Computed values

Ba2CoAuN [P4/mmm, tetragonal] by PBEsol+SOC → DOS near E_F (about ±0.2 eV) 0.484 states/eV per atom
MoAl4 [I4/m, tetragonal] by LAK → DOS near E_F (about ±0.2 eV) 0.471 states/eV per atom
Y2PdNiAl4 [Amm2, orthorhombic], at the lattice parameters of Y2PdAuAl4 by AM05 → DOS near E_F (about ±0.2 eV) 0.530 states/eV per atom
YMgLa2 [Fm-3m, cubic] by GGA-PBEsol → DOS near E_F (about ±0.2 eV) 1.321 states/eV per atom, avg. Fermi velocity v_F 2.991 10⁵ m/s, C11 35.35 GPa, C12 36.35 GPa, C44 35.57 GPa, Drude plasma energy ħω_p averaged over directions 3.524 eV
famatinite (Cu3SbS4), under uniaxial strain of -2% in the [100] direction by r2SCAN+D3(BJ)+SOC → DOS near E_F (about ±0.2 eV) 0.126 states/eV per atom, strain energy per atom 1.212 meV per atom, tension-positive uniaxial stress -1.002 GPa
BaCaSr4In2O2 [I4/mmm, tetragonal] by r²SCAN → DOS near E_F (about ±0.2 eV) 0.729 states/eV per atom
Nb2BC [Amm2, orthorhombic] by r²SCAN → DOS near E_F (about ±0.2 eV) 0.369 states/eV per atom, avg. Fermi velocity v_F 6.392 10⁵ m/s
Ta2NbSi [Ama2, orthorhombic], +1% equibiaxial strain in (010), other strain components zero by HSE → DOS near E_F (about ±0.2 eV) 0.786 states/eV per atom, strain energy per atom 4.427 meV per atom, average in-plane stress (tensile positive) 4.325 GPa
Y2NiMg [P4/mmm, tetragonal] by HSE → DOS near E_F (about ±0.2 eV) 0.569 states/eV per atom
AgB [P-3m1, trigonal] by r²SCAN → DOS near E_F (about ±0.2 eV) 0.325 states/eV per atom, avg. Fermi velocity v_F 8.735 10⁵ m/s, Drude plasma energy ħω_p averaged over directions 8.042 eV, in-plane Drude plasma frequency 8.673 eV, unscreened plasma frequency along c 6.601 eV, bulk resistivity × MFP, directional mean 8.198 10⁻¹⁶ Ω m²
Y2PtCu [Amm2, orthorhombic] by DFT-LDA → DOS near E_F (about ±0.2 eV) 0.626 states/eV per atom, avg. Fermi velocity v_F 4.154 10⁵ m/s
Si7C [Amm2, orthorhombic], at the lattice parameters of Ge7C by SG4 → DOS near E_F (about ±0.2 eV) 0.093 states/eV per atom
TiTaNbIr [F-43m, cubic] by HSE → DOS near E_F (about ±0.2 eV) 0.672 states/eV per atom, avg. Fermi velocity v_F 4.180 10⁵ m/s
In2GaNSb2 [P3m1, trigonal] by DFT-LDA → DOS near E_F (about ±0.2 eV) 0.226 states/eV per atom
TaTiC2 [P4/mmm, tetragonal] by HSE → DOS near E_F (about ±0.2 eV) 0.233 states/eV per atom, avg. Fermi velocity v_F 8.711 10⁵ m/s
MoSiN2 [P3m1, trigonal] by GGA-PBEsol → DOS near E_F (about ±0.2 eV) 0.153 states/eV per atom, avg. Fermi velocity v_F 1.306 10⁵ m/s, Hill shear modulus 119.7 GPa, Hill Young's modulus E_H 313.8 GPa, C11 423.7 GPa, C12 259.3 GPa
YRu2P2 [I4/mmm, tetragonal], at the lattice parameters of ScRu2P2 by AM05 → DOS near E_F (about ±0.2 eV) 0.360 states/eV per atom
PtCoO2 [R-3m, rhombohedral] by rev-vdW-DF2 → DOS near E_F (about ±0.2 eV) 0.198 states/eV per atom, avg. Fermi velocity v_F 5.814 10⁵ m/s
MgHfIrRh [F-43m, cubic] by HISS → DOS near E_F (about ±0.2 eV) 0.061 states/eV per atom, Hill shear modulus 107.2 GPa, Hill Young's modulus E_H 272.2 GPa, C11 325.2 GPa, C12 133.1 GPa, C44 115.3 GPa
niobium(IV) carbide [Cmcm, orthorhombic] by r²SCAN → DOS near E_F (about ±0.2 eV) 0.346 states/eV per atom, avg. Fermi velocity v_F 5.756 10⁵ m/s
NbRh2Al [Fm-3m] by r2SCAN+rVV10 → DOS near E_F (about ±0.2 eV) 1.211 states/eV per atom, avg. Fermi velocity v_F 2.198 10⁵ m/s
InHf4N4 [I4/m, tetragonal] by optB88-vdW → DOS near E_F (about ±0.2 eV) 0.357 states/eV per atom
BaPtZn [P63/mmc, hexagonal] by HSE (remark: doubtful) → DOS near E_F (about ±0.2 eV) 0.346 states/eV per atom
CoPd3 [P4/mmm, tetragonal], +2% (001) biaxial strain by PBEsol+SOC → DOS near E_F (about ±0.2 eV) 1.121 states/eV per atom, maximum local spin moment 2.045 μB, maximum absolute site-resolved orbital moment m_orb 0.103 μB [measured: unstrained CoPd3 (alloy, Fm-3m): ordered moment = 2 μB (for Co, neutron diffuse scattering)]
BaLa2Se3 [P-3m1, trigonal], [11-20], [0001] shear strain component = +2.4% by TASK → DOS near E_F (about ±0.2 eV) 0.406 states/eV per atom
Zr2CoNi [P21/m, monoclinic], -1% (001) biaxial strain by r2SCAN+rVV10 → DOS near E_F (about ±0.2 eV) 0.811 states/eV per atom, strain energy per atom 1.665 meV per atom, average in-plane stress (tensile positive) -1.620 GPa
ordered Sr0.5Ba0.5Br [R-3m, rhombohedral] by r²SCAN → DOS near E_F (about ±0.2 eV) 0.561 states/eV per atom, avg. Fermi velocity v_F 2.360 10⁵ m/s
BaAgSnSb [Cmcm, orthorhombic] by rMS-RPBEl → DOS near E_F (about ±0.2 eV) 0.353 states/eV per atom
Sc3NiGa2Al3 [P-62m, hexagonal] by r²SCAN → DOS near E_F (about ±0.2 eV) 0.275 states/eV per atom
SrPt3Cu2 [P6/mmm, hexagonal] by WC+SOC (remark: doubtful) → DOS near E_F (about ±0.2 eV) 0.576 states/eV per atom
Mg3Zn2Cu [Cmmm], on the lattice of Mg3Au2Cu by WC → DOS near E_F (about ±0.2 eV) 0.297 states/eV per atom
Y3IrCu2Al3 [P-62m, hexagonal] by GGA-PBEsol → DOS near E_F (about ±0.2 eV) 0.825 states/eV per atom, Hill shear modulus 36.46 GPa, Hill Young's modulus E_H 97.37 GPa, C11 141.9 GPa, C12 63.83 GPa, C13 88.61 GPa